ZrTiSe₄, Al_Ti in a sheet, +0.5% in-plane biaxial strain, 16.7% Al doping by PBEsol -> thickness excluding van der Waals radii 3.214 angstrom, ⟨d_NN⟩ (dopant site, 6-fold coordination) 2.583 angstrom, relative change in area per atom 0.000 %
Al₂O₃ (R3m, rhombohedral), V_O⁰ (site 2 of 3), calculated in a cell of 35 atoms by PBEsol -> calculated largest energy gap near the Fermi level 2.973 eV, calculated HOMO-LUMO energy gap ΔE_HL 2.973 eV [measured: undoped Al2O3 (R-3c): band gap = 8.8 eV]
TaWSSe3 (P3m1), neutral Se vacancy (site 1 of 3), 24-atom cell by LDA (remark: doubtful) -> N(E) within ~0.4 eV of E_F 0.330 states/eV per atom
AlGaPAs (Pmc2₁, orthorhombic) by GFN1-xTB (tight binding) -> cell volume per atom 22.2 Å3/atom
rhombohedral B4C (R-3m), N substituting for C (2-fold site), 1 in 12 by r2SCAN -> total spin magnetic moment of the cell 1 Bohr magnetons, maximum atom-resolved spin moment 0.373 Bohr magnetons
Ni₄Si₃Ge (Pm, monoclinic) by PBE -> mass per unit volume 6.450 g/cm^3, mean nearest-neighbour distance 2.304 angstrom, unit-cell edge length a 5.256 angstrom, unit cell dimension b 3.365 angstrom, unit-cell parameter c 5.701 angstrom, angle between the a and c axes of the conventional cell 90.06 deg
Ti₃NbCN₃ (Cm, monoclinic), (0 1 0) slab, 4.5 Å thick film by MACE-MPA-0 (machine-learned potential) -> surface formation energy 2.94 J/m²
HfZrO4 (I-4m2), (100) surface, 4.0 Å film by HSE06@PBE -> electron affinity χ 2.23 eV
ScCdInO₄ (R3m, rhombohedral) by LDA -> cell volume per atom 13.2 Å3/atom
La₃In₄Ge (I4/mcm, tetragonal) by optB88-vdW -> formation energy from the elements -0.61 eV/atom
Pt₄S₂SbSe₅ (P3m1, trigonal), widely separated impurity pair by vdW-DF -> N(E) within ~0.4 eV of E_F 0.263 states/eV per atom
ReNCl₄ (I4, tetragonal) by LDA -> calculated largest energy gap near the Fermi level 1.154 eV, calculated HOMO-LUMO energy gap ΔE_HL 0.824 eV